Simulation summary

Crystal  Space group  Case  Theory  Remark  Result  expt.
AgCrP2S6  No. 13  sheet, 1 layer  r2SCAN+rVV10  not the ground state  cleavage energy Ecl 0.26 J/m^2  -
ordered Hf0.5Ti1.5MoC2N  No. 5  -  r2SCAN+SOC  doubtful: it includes the strain energy of another functional's geometry  Hf2MoC2N–Ti2MoC2N mixing energy (Imm2 endmembers as reference) 6.644 meV/atom  -
(010) PbCd2SeTe2 surface  No. 8  11.3 Å film  r2SCAN meta-GGA  -  VBM depth below vacuum 5.14 eV  -
BN  No. 216  -  SCAN  -  strong optical absorption onset E_onset at 10 μm⁻¹ 9.505 eV; R at 589 nm 12.34 %; n(589 nm) 2.083; optical constant k at λ = 589 nm 0.000; n(193 nm) 2.311; optical constant k at λ = 193 nm 0.000  refractive index = 2.12 (cubic)
RuNbO4  No. 113  -  SevenNet-0 (machine-learned potential)  -  formation energy -1.84 eV per atom  -
CaNiSi3  No. 107  neutral V(Si) (4-fold site), 25-atom cell  DFT-LDA  -  average DOS within approximately ±0.4 eV of the Fermi level 0.334 states/eV per atom  -
CdZn7S6Se2  P1  As substituting for Se (next to 4 Zn), 1 in 4  r2SCAN meta-GGA  -  calculated largest spacing between adjacent energy levels near the Fermi level 1.628 eV; calculated E_LUMO − E_HOMO 0.000 eV  -
PbSnO3  No. 140  -  optB88-vdW  -  cell volume per atom 14.3 A^3/atom  PbSnO3 (Fd-3m): volume = 15.39 Å³/atom (diffraction)
orthorhombic LaScO3  Pnma  S substituting for O (4-fold site), 1 in 24  HSE06 hybrid DFT  -  ΔE_sub 3.81 eV  -
Li2TlI3  No. 115  -  r2SCAN meta-GGA  -  effective mass of electrons 0.48 mₑ  -
(010) Sc6GeSe2S3 surface  No. 12  16.8 Å film  DFT-LDA  -  average DOS within approximately ±0.2 eV of the Fermi level 0.537 states/eV per atom  -
Sn5Ge3Si4  No. 1  neutral V(Si) (next to 2 Si and 2 Sn), 24-atom cell, from the pure elements  LAK  doubtful  formation energy E_f 1.84 eV  -
RuIrO4  No. 65  neutral C(i), 24-atom cell  PBEsol+DMFT  -  largest long-lived d-shell local moment in the paramagnetic state 0.392 Bohr magnetons; max. d-shell μ_inst 1.533 Bohr magnetons  -
Ga5AlAsSb5  P3m1  neutral Sb vacancy (site 4 of 5), 36-atom cell  r2SCAN meta-GGA  -  average nearest-neighbor outward relaxation at the defect site -0.639 Å; maximum host-atom displacement 1.696 Å  -
(110) LuFeNO surface  No. 123  4.6 Å film  PBEsol+SOC  -  net magnetization 0.98 μB/atom  -
(001) IrPTe surface  No. 198  15.1 Å film  TPSS  -  calculated electronic band gap 0.39 eV  -
stannite-type Cu2ZnGeS4  -  W(Zn), 1 in 4  GGA-PBEsol  -  ΔE_sub 2.86 eV  -
(001) Ir2Ni surface  No. 139  5.4 Å film  r2SCAN meta-GGA  -  E_vac − EF 5.65 eV  -
Rb2CdSbH  No. 11  Al(Cd), 1 in 6  r2SCAN meta-GGA  -  total spin magnetic moment of the cell 1 Bohr magnetons; largest local magnetic moment (spin contribution) 0.048 Bohr magnetons  -
Co3AuSn2  No. 164  -  PBEsol+DMFT  -  largest long-lived d-shell local moment in the paramagnetic state 0.429 Bohr magnetons; max. d-shell μ_inst 1.431 Bohr magnetons; quasiparticle mass enhancement factor m*/mb 1.775  -
(0001) Sc2Ni6Si surface  No. 164  5.3 Å film  PBEsol+DMFT  -  largest long-lived d-shell local moment in the paramagnetic state 0.057 Bohr magnetons; max. d-shell μ_inst 0.981 Bohr magnetons; quasiparticle mass enhancement factor m*/mb 1.263  -
(001) Ti2Ge surface  No. 129  14.2 Å film  r2SCAN meta-GGA  -  average DOS within approximately ±0.2 eV of the Fermi level 0.737 states/eV per atom  -
K2CdSn  No. 63  neutral Sn(i), 32-atom cell  GGA-PBEsol  doubtful  total spin magnetic moment of the cell 0.185 Bohr magnetons; largest local magnetic moment (spin contribution) 0.029 Bohr magnetons  -
Nb10CuRh  No. 12  -  MACE-MPA-0 (machine-learned potential)  doubtful: the cell and its end members may not have kept one structure  Nb5Rh–Nb5Cu mixing energy (Cmmm endmembers as reference) -1.465 meV/atom  -
La3Y5Bi4As2Te2  Cm  -  GGA-PBEsol  -  cell volume per atom 29.9 A^3/atom  -
ScSe2  No. 12  -  HSE06 hybrid DFT  -  cell volume per atom 24.5 A^3/atom  -
(001) FeB-type ZrGe surface  -  5.4 Å film  HSEsol  doubtful: it includes the strain energy of another functional's geometry  specific surface energy 1.59 J/m^2  -
AuCoF6  -  neutral Au vacancy in a sheet, 32-atom cell  GGA-PBEsol  -  total spin magnetic moment of the cell 11 Bohr magnetons; largest local magnetic moment (spin contribution) 1.957 Bohr magnetons  -
Pb2SO4F2  No. 15  Cl(F), 1 in 8  HISS  -  calculated largest spacing between adjacent energy levels near the Fermi level 5.570 eV; calculated E_LUMO − E_HOMO 5.570 eV  -
Rb2ZrBr3Cl3  No. 42  -  GGA-PBEsol  doubtful: the cell and its end members may not have kept one structure  Rb2ZrBr6–Rb2ZrCl6 mixing energy (Fm-3m endmembers as reference) 2.743 meV/atom  -
CaCuF5  No. 2  -  GGA-PBEsol  not the ground state  average DOS within approximately ±0.4 eV of the Fermi level 0.256 states/eV per atom; spin polarization P close to the Fermi level 52.12 %; largest local magnetic moment (spin contribution) 0.927 Bohr magnetons  -
Ba4MgIn  P4/mmm  (110) surface, 6.0 Å film  GGA-PBEsol  -  E_vac − EF 2.47 eV  -